{"formula": "Ra2BaTiO5", "sg": "I4/mcm, No. 140", "xc": "r2SCAN", "calculated band-gap energy [eV]": 3.22}
{"formula": "MgZrTeO6", "sg": "P321, No. 150", "xc": "DD-r2SCANH with spin-orbit coupling", "calculated band-gap energy [eV]": 6.32}
{"formula": "HoCoSn", "sg": "Pnma, No. 62", "xc": "r2SCAN", "remark": "4f levels left out", "calculated band-gap energy [eV]": 0.00}
{"formula": "TiMoRu2P2", "sg": "P21/m", "xc": "r2SCAN", "calculated band-gap energy [eV]": 0.00}
{"formula": "ZrS2Cl2", "sg": "P2_1/c, No. 14", "xc": "HSE06+D3", "calculated band-gap energy [eV]": 2.19}
{"formula": "thallium magnesium trichloride", "sg": "R-3, No. 148", "xc": "HSE06", "calculated band-gap energy [eV]": 4.61}
{"formula": "Li2PbZn3Cl12", "sg": "P2/m, No. 10", "xc": "rev-vdW-DF2", "calculated band-gap energy [eV]": 1.12}
{"formula": "scandium(III) oxide", "sg": "R-3c, No. 167", "experimental value": "Sc2O3 (Ia-3): band gap 6.0 eV (approximate)", "xc": "HSE06", "calculated band-gap energy [eV]": 6.03}
{"formula": "Ta2O5", "sg": "I41/amd", "experimental value": "Ta2O5 (Amm2): band gap 4.0 eV (powder, diffuse reflectance)", "xc": "HSE06", "calculated band-gap energy [eV]": 3.79}
{"formula": "K2ThO3", "sg": "C2/m", "xc": "HSE06", "calculated band-gap energy [eV]": 5.28}
{"formula": "silver metasilicate", "sg": "P2_12_12_1, No. 19", "xc": "HSE06", "calculated band-gap energy [eV]": 2.02}
{"formula": "MgWO3", "sg": "P-1", "xc": "HSE06 with spin-orbit coupling", "calculated band-gap energy [eV]": 1.54}
{"formula": "PbSnGe2S4", "sg": "Pm, No. 6", "xc": "HSE06", "calculated band-gap energy [eV]": 1.39}
{"formula": "SrAgBi", "sg": "P6_3/mmc, No. 194", "xc": "r2SCAN+rVV10", "calculated band-gap energy [eV]": 0.00}
{"formula": "PbIF", "sg": "P4/nmm", "xc": "HSE06", "calculated band-gap energy [eV]": 2.63}
{"formula": "indium zinc sulfide", "sg": "P2_1/m, No. 11", "experimental value": "ZnIn2S4 (hexagonal, P63mc): band gap 2.5 eV (powder, 300 K, UV-Vis diffuse reflectance)", "xc": "HSE06", "calculated band-gap energy [eV]": 2.49}
{"formula": "Bi2Zr2S7", "sg": "R-3m, No. 166", "xc": "HSE06", "calculated band-gap energy [eV]": 1.27}
{"formula": "β-PrZnPO", "xc": "r2SCAN", "remark": "4f levels left out", "calculated band-gap energy [eV]": 1.49}
{"formula": "NbReO6", "sg": "C2, No. 5", "case": "start: r²SCAN", "xc": "GW (G0W0@r2SCAN)", "calculated band-gap energy [eV]": 2.86}
{"formula": "sodium lanthanum oxide", "sg": "R-3m, No. 166", "xc": "HSE06", "calculated band-gap energy [eV]": 5.48}
{"formula": "beta-magnesium molybdate", "experimental value": "optical gap 4.97 eV (the energy at which the edge's Urbach tails converge, from 100 to 500 K, by optical absorption, on a single crystal)", "xc": "DD-r2SCANH with spin-orbit coupling", "calculated band-gap energy [eV]": 6.83}
{"formula": "KSbO2", "sg": "C2/c", "xc": "G0W0 with spin-orbit coupling", "calculated band-gap energy [eV]": 3.77}
{"formula": "MgPdCl4", "sg": "P-1, No. 2", "xc": "HSE06", "calculated band-gap energy [eV]": 1.90}
{"formula": "HeAl8", "sg": "Fm-3m, No. 225", "case": "spin-paired calculation", "xc": "r2SCAN", "calculated band-gap energy [eV]": 0.00}